hexagonal HfAgSn (P-62m, No. 189)
functional: optB86b-vdW
DOS near EF (about ±0.2 eV): 0.798 states/eV per atom

orthorhombic sodium metagermanate (Cmc21, No. 36)
functional: r²SCAN
atomic volume: 13.7 A^3/atom
experiment: volume 13.83 Å³/atom (diffraction)

B1 sodium fluoride, -1% isotropic strain within the (001) plane
functional: HSE06@PBE
calculated smallest valence-to-conduction band gap at the same k-point: 8.834 eV
experiment: unstrained NaF (Fm-3m): band gap 11.9 eV

monoclinic ordered ZnSe0.5Te0.5 (P2, No. 3)
functional: GGA-PBEsol
lattice parameter a: 7.110 angstrom
lattice constant b: 4.105 angstrom
unit-cell parameter c: 9.278 angstrom
volumetric mass density: 6.205 g cm⁻³
average nearest-neighbor distance: 2.519 angstrom
β angle of the conventional unit cell: 90.19 °

Ge2SbAlTe5 (P3m1)
functional: MACE-MPA-0 (machine-learned potential)
remark: doubtful: it includes the strain energy of another functional's geometry
ΔEf: -0.19 eV atom⁻¹

CdSn5O6 (Cm), +0.75% uniaxial strain along [100]
functional: LDA
atomic volume: 16.7 A^3/atom

Sn2GeMgO4, sheet, +1.6% uniaxial strain along a shortest lattice vector, other dimensions held
functional: HSE06@PBE
remark: doubtful
E_vac − E_CBM: 1.93 eV

Pb2HfSnO6 (Pmm2)
functional: r²SCAN
calculated smallest valence-to-conduction band gap at the same k-point: 3.062 eV